First-principles data

## Na3NbSe4 in I-43m, Nb_Na^{0} defect, 32-atom host supercell
r²SCAN results
net spin magnetization integrated over the cell: 2 μ_B
largest on-site spin moment: 1.204 μ_B

## 2H-NbS2, In_Nb defect, substituted fraction x = 1/8
PBEsol results
N(E) within ~0.4 eV of E_F: 0.652 states/eV per atom

## W2Re2SSe7 in P1, V_Se^{0} defect (site 6 of 7), 24-atom host supercell
rVV10 results
N(E) within ~0.4 eV of E_F: 0.381 states/eV per atom

## Tl2VCl3F3 in Fmm2
SCAN results
magnetization M: 0.1 Bohr magnetons per atom

## rock-salt InAs in Fm-3m, (110) slab, film thickness 8.0 Å
r²SCAN results
N(E) within ~0.2 eV of E_F: 0.342 states/eV per atom

## TbGa2 in P6/mmm, (11-20) slab, film thickness 4.2 Å
PBEsol results
average nearest-neighbor distance: 2.700 Å
film thickness (nucleus to nucleus): 2.335 Å
smallest interatomic separation: 2.520 Å

## Pb5SnSe4S2 in P2/m
PET-OMat-S (machine-learned potential) results
polycrystalline shear wave velocity: 1.789 km/s
elastic Debye temperature θ_D: 194.0 K

## Si2Se, S_Se defect in a sheet, substituted fraction x = 1/16
PBEsol results
energy of substitution: -0.3 eV

## Ge2As2Te5 in P-3m1, Lu substituting for Te (next to 3 As), 5% Lu
MVS results
calculated energy gap between occupied and unoccupied states: 0.000 eV

## CeTiGe in P4/nmm, (001) slab, film thickness 15.5 Å
PBEsol results
specific surface energy: 0.8 J/m2

## MgLaSi2 in I41/amd, Zr_La defect, substituted fraction x = 1/8
PBEsol results
N(E) within ~0.4 eV of E_F: 0.310 states/eV per atom

## Ti5Sn3 in P63/mcm, Bi_Ti defect (8-fold site), substituted fraction x = 1/20
r²SCAN results
a: 8.127 Å
lattice parameter c: 5.450 Å
doped-site bond distance d_avg, averaged over the 8 nearest neighbours: 2.932 Å
lattice volume change on a per-atom basis: 2.662 %

## Cd3STe2 in P3m1, (11-20) slab, film thickness 4.4 Å
HSE06 results
specific surface energy: 0.2 J/m2

## BaNCOI in Pnma, P_C defect, substituted fraction x = 1/8
HSE06 results
energy of substitution: 1.4 eV

## Mg2CdZnSe4 in I-42m, As_Se defect, substituted fraction x = 1/16
PBEsol results
remark: doubtful
net spin magnetization integrated over the cell: 0.333 μ_B
largest on-site spin moment: 0.107 μ_B

## As2Se3 in P-3m1, ultrathin sheet, 1-layer
PBEsol+D3(BJ) results
directional harmonic mean hole mass ⟨1/m_h*⟩⁻¹: 0.508 m_0

## Mg3ScPt12 in P4/mmm
PBEsol results
N(E) within ~0.4 eV of E_F: 0.743 states/eV per atom

## antifluorite Mg2C, (111) slab, film thickness 18.8 Å
GW (G0W0 from r2SCAN) results
calculated bandgap energy: 1.7 eV

## Hf2Zn3 in Cmcm
r²SCAN results
heat of formation: -0.2 eV atom⁻¹

## MgLa2Al in P4/mmm, (110) slab, film thickness 10.7 Å
r2SCAN+D3(BJ)-ATM results
remark: doubtful: the cells may differ in a second way, such as a distortion that only some of them made, so their differences needn't come from the stated change
work function φ: 2.9 eV

## Cs2VF4 in I4/mmm, (100) surface, 10.6 Å film
r²SCAN results
remark: not the ground state
magnetization M: 0.4 Bohr magnetons per atom

## Au2In2SnSb in P-4m2, Bi substituting for Sb, 1 in 4
PBEsol results
N(E) within ~0.4 eV of E_F: 0.413 states/eV per atom

## Ti5Pt3 in Cmmm
MACE-MPA-0 (machine-learned potential) results
elastic Debye temperature θ_D: 227.1 K

## BaAg2Bi2 in Cmme, Au_Bi defect (5-fold site), substituted fraction x = 1/12
vdW-DF-C09 results
remark: doubtful: it includes the strain energy of another functional's geometry
energy of substitution: 0.5 eV

## Ba2PtPdGa6 in R-3m, V_Pt^{0} defect, 40-atom host supercell
MVS results
N(E) within ~0.4 eV of E_F: 0.313 states/eV per atom

## NiAsO4 in I41md, (110) slab, film thickness 13.2 Å
PBEsol results
magnetization M: 0.2 Bohr magnetons per atom

## InGa5NP4As in R3
PBEsol results
average volume per atom: 20 Å³ per atom

## Hf3FeRh2 in P4/mmm
r²SCAN results
heat of formation: -0.7 eV atom⁻¹

## Sr2Mn3As2O2 in C2/m
PBEsol results
N(E) within ~0.4 eV of E_F: 0.504 states/eV per atom
spin polarization ratio near the Fermi energy: -23.80 %
largest on-site spin moment: 3.269 μ_B
experimental value: Sr2Mn3As2O2 (I4/mmm): ordered moment 3.4 μB (for Mn in the Mn₂As₂ layers, at 4 K, by neutron diffraction)

## Ca2BiSb2 in C2/m
PET-OMat-S (machine-learned potential) results
average volume per atom: 31 Å³ per atom

## ZrCuGa in F-43m
PBEsol results
N(E) within ~0.4 eV of E_F: 0.207 states/eV per atom

## V2O3 in C2/m, (001) surface, 12.9 Å film
HISS results
magnetization M: 0.6 Bohr magnetons per atom